{"formula": "KYTe2", "sg": "R-3m", "case": "I substituting for Te, 1 in 14", "xc": "HSE06 hybrid DFT", "theoretical widest band gap in the vicinity of the Fermi level [eV]": 2.088, "theoretical E_gap (HOMO-LUMO) [eV]": 0.000}
{"formula": "rhombohedral CsCdN3O6", "sg": "R3, no. 146", "case": "neutral hydrogen interstitial (H_i), 33 atoms/cell", "xc": "OFR2", "remark": "doubtful", "theoretical widest band gap in the vicinity of the Fermi level [eV]": 1.569}
{"formula": "monoclinic KCu2TaSe4", "sg": "Pm, no. 6", "case": "neutral copper-on-tantalum antisite defect (CuTa), 32 atoms/cell", "xc": "DD-r2SCANH", "theoretical widest band gap in the vicinity of the Fermi level [eV]": 1.950, "theoretical E_gap (HOMO-LUMO) [eV]": 0.764}
{"formula": "orthorhombic InGa7P2As6", "sg": "Cmm2, no. 35", "xc": "DSH", "theoretical widest band gap in the vicinity of the Fermi level [eV]": 1.611, "theoretical E_gap (HOMO-LUMO) [eV]": 1.611}
{"formula": "delafossite YCuO2", "sg": "R-3m, no. 166", "case": "bromine-on-oxygen substitution (BrO), 1-in-14 replacement", "xc": "TASK", "theoretical widest band gap in the vicinity of the Fermi level [eV]": 3.067, "theoretical E_gap (HOMO-LUMO) [eV]": 0.000, "experiment": "undoped YCuO2 (phase not stated): optical gap 3.5 eV"}
{"formula": "monoclinic SnGe6Si9", "sg": "Pm, no. 6", "case": "neutral tin-on-silicon antisite defect (SnSi) (site 2 of 9), 32 atoms/cell", "xc": "B3LYP", "theoretical widest band gap in the vicinity of the Fermi level [eV]": 1.172, "theoretical E_gap (HOMO-LUMO) [eV]": 1.172}
{"formula": "In6AlAs5Sb2", "sg": "P1", "case": "neutral As vacancy (site 5 of 5), 28-atom cell", "xc": "HSE06 hybrid DFT", "theoretical widest band gap in the vicinity of the Fermi level [eV]": 0.266, "theoretical E_gap (HOMO-LUMO) [eV]": 0.000}
{"formula": "Ca3SiO", "sg": "Pm-3m", "case": "As substituting for Si, 1 in 7", "xc": "HSE06 hybrid DFT", "theoretical widest band gap in the vicinity of the Fermi level [eV]": 0.535, "theoretical E_gap (HOMO-LUMO) [eV]": 0.000, "experiment": "undoped Ca3SiO (Pnma): band gap 0.87 eV (powder, diffuse reflectance)"}
{"formula": "rhombohedral Cs4SrSn3Se9", "sg": "R3, no. 146", "case": "neutral oxygen interstitial (O_i), 34 atoms/cell", "xc": "vdW-DF3-opt1", "theoretical widest band gap in the vicinity of the Fermi level [eV]": 1.480, "theoretical E_gap (HOMO-LUMO) [eV]": 1.480}
{"formula": "lakargiite (CaZrO3)", "case": "silicon-on-oxygen substitution (SiO) (3-fold site), 1-in-24 replacement", "xc": "r2SCAN meta-GGA", "theoretical widest band gap in the vicinity of the Fermi level [eV]": 1.845, "theoretical E_gap (HOMO-LUMO) [eV]": 0.806}
{"formula": "Ga8TeSe4S3", "sg": "P3m1", "xc": "HSE06+D3(BJ)", "theoretical widest band gap in the vicinity of the Fermi level [eV]": 1.101, "theoretical E_gap (HOMO-LUMO) [eV]": 1.101}
{"formula": "Cs2PdSeTe", "sg": "Cm", "xc": "HISS", "theoretical widest band gap in the vicinity of the Fermi level [eV]": 1.837, "theoretical E_gap (HOMO-LUMO) [eV]": 1.837}
{"formula": "monoclinic Ga2SeTe2", "sg": "Cc, no. 9", "case": "chlorine-on-selenium substitution (ClSe), 1-in-6 replacement", "xc": "HSE06 hybrid DFT", "theoretical widest band gap in the vicinity of the Fermi level [eV]": 1.082, "theoretical E_gap (HOMO-LUMO) [eV]": 0.000, "experiment": "undoped Ga2SeTe2 (defect zincblende with ordered vacancy planes, F-43m): band gap 1.22 eV (optical transmission and reflectance)"}
{"formula": "rhombohedral CdCN2", "sg": "R-3m, no. 166", "case": "aluminum-on-cadmium substitution (AlCd), 1-in-8 replacement", "xc": "r2SCAN meta-GGA", "theoretical widest band gap in the vicinity of the Fermi level [eV]": 2.095, "theoretical E_gap (HOMO-LUMO) [eV]": 0.000}
{"formula": "monoclinic Rb2In2As2O", "sg": "C2/m, no. 12", "case": "nitrogen-on-oxygen substitution (NO), 1-in-4 replacement", "xc": "DD-r2SCANH", "theoretical widest band gap in the vicinity of the Fermi level [eV]": 1.353, "theoretical E_gap (HOMO-LUMO) [eV]": 1.353, "total magnetic moment per cell [μ_B]": 1, "largest atomic spin magnetic moment [μ_B]": 0.577}
{"formula": "wurtz-kesterite Li2ZnGeSe4", "case": "bromine-on-selenium substitution (BrSe) (site 3 of 4), 1-in-16 replacement", "xc": "DD-PBE0", "remark": "doubtful", "theoretical widest band gap in the vicinity of the Fermi level [eV]": 1.369, "experiment": "undoped Li2ZnGeSe4 (monoclinic, Pc): band gap 2.5 eV (approximate value)"}
{"formula": "monoclinic Na2ThAg2Se4", "sg": "C2/m, no. 12", "case": "cadmium-on-sodium substitution (CdNa), 1-in-8 replacement", "xc": "r2SCAN meta-GGA", "theoretical widest band gap in the vicinity of the Fermi level [eV]": 0.676, "theoretical E_gap (HOMO-LUMO) [eV]": 0.000}
{"formula": "monoclinic CaGa4O7", "sg": "C2/c, no. 15", "xc": "HSE06 hybrid DFT", "theoretical widest band gap in the vicinity of the Fermi level [eV]": 4.455, "theoretical E_gap (HOMO-LUMO) [eV]": 4.455}
{"formula": "AgBC4N4", "sg": "P-43m", "case": "Cu substituting for B, 1 in 4", "xc": "AM05", "remark": "doubtful", "theoretical widest band gap in the vicinity of the Fermi level [eV]": 1.949}
{"formula": "half-Heusler TaIrGe", "case": "ruthenium-on-iridium substitution (RuIr), 1-in-8 replacement", "xc": "MGGAC", "theoretical widest band gap in the vicinity of the Fermi level [eV]": 1.048, "theoretical E_gap (HOMO-LUMO) [eV]": 0.000, "experiment": "undoped TaIrGe (cubic half-Heusler (LiAlSi-type), F-43m): band gap 1.64 eV (ceramic, 300 K, UV-vis diffuse reflectance)"}
{"formula": "tetragonal HfSiO4", "sg": "I41/amd, no. 141", "xc": "HSE06 hybrid DFT", "theoretical widest band gap in the vicinity of the Fermi level [eV]": 7.229, "theoretical E_gap (HOMO-LUMO) [eV]": 7.229, "experiment": "HfSiO4 (amorphous): band gap 6.0 eV"}
{"formula": "rhombohedral Ti2Ru3Sb2", "sg": "R3m, no. 160", "case": "neutral titanium-on-ruthenium antisite defect (TiRu) (site 2 of 3), 28 atoms/cell", "xc": "PBE0", "remark": "doubtful: the moment doesn't fit the electron count, so bands are partly filled on this k-mesh", "theoretical widest band gap in the vicinity of the Fermi level [eV]": 0.240, "theoretical E_gap (HOMO-LUMO) [eV]": 0.000, "total magnetic moment per cell [μ_B]": 3.5, "largest atomic spin magnetic moment [μ_B]": 1.232}
{"formula": "orthorhombic Mn2SnS4", "sg": "Cmmm, no. 65", "case": "bromine-on-sulfur substitution (BrS) (5-fold site), 1-in-16 replacement", "xc": "HSE06 hybrid DFT", "theoretical widest band gap in the vicinity of the Fermi level [eV]": 1.215, "theoretical E_gap (HOMO-LUMO) [eV]": 0.000}
{"formula": "fergusonite LaNbO4", "sg": "C2/c, no. 15", "case": "scandium-on-lanthanum substitution (ScLa), x_Sc = 25%", "xc": "HISS+SOC", "theoretical widest band gap in the vicinity of the Fermi level [eV]": 5.976, "theoretical E_gap (HOMO-LUMO) [eV]": 5.976, "experiment": "LaNbO4 (C2/c): optical gap 4.35 eV (from a fit that allows for excitons, at an unstated temperature, by diffuse reflectance, on a powder)"}